First-principles data

2H-silicon carbide (No. 186) ((0001) in-plane biaxial strain of +1%) was studied in PET-OMAD-S (machine-learned potential), where its strain energy Es equals 3.839 meV/atom and its mean in-plane stress σ∥ (positive = tensile) equals 5.770 GPa.
Within PBEsol, LiCo2 (No. 194) (NM calculation) is found to have an average volume per atom of 11 A^3/atom.
Ni11Zn2O13 (No. 71) was studied in PBE+U, where its lattice parameter along the a axis equals 2.995 Å, its cell length b equals 4.236 Å and its lattice parameter c equals 38.93 Å.
As measured, Ru (P63/mmc) at ambient pressure has a volume of 13.55 Å³/atom (diffraction). hcp Ru (P63/mmc) (at 7.5 GPa) was studied in SevenNet-0 (machine-learned potential), where its average volume per atom equals 14 A^3/atom.
Within vdW-DF-cx, Ca2SrP2O8 (R-3m) (+3.6% uniaxial strain along [0001], other dimensions held) is found to have a directionally averaged hole effective mass (harmonic mean) of 2.069 mₑ.
Within PBEsol, MoWO6 (P4mm) (+2.4% biaxial strain in the (110) plane) is found to have an average volume per atom of 15 A^3/atom.
Within PBEsol, KLiTe2 (No. 194) (at 6 GPa) is found to have a frequency of the lowest Γ-point optical mode (negative values denote imaginary frequencies) of -28.75 1/cm.
Within PBE, HgSiSb2 (R3m) (at 4.5 GPa) is found to have an electronic DOS in a window of about ±0.2 eV centered on the Fermi energy of 0.375 states/eV per atom.
Within HSEsol, BaCaHf2O6 (No. 25) is found to have a calculated bandgap of 5.0 eV.
HfZrSi2O8 (No. 82) (uniaxial [001] strain of -1%) was studied in PBE (remark: doubtful), where its directionally averaged hole effective mass (harmonic mean) equals 1.451 mₑ.
MoReSe4 (No. 187) was studied in rev-vdW-DF2, where its magnetization M equals 0.1 μ_B/atom.
Within GFN1-xTB (tight binding), TaW3S7Se (No. 156) is found to have an electronic DOS in a window of about ±0.4 eV centered on the Fermi energy of 0.233 states/eV per atom.